Tl2B4O7 (P-1): theory against experiment

Volume: calculated: r2SCAN meta-GGA 13.44 Å³/atom | expt.: 13.35 Å³/atom (diffraction)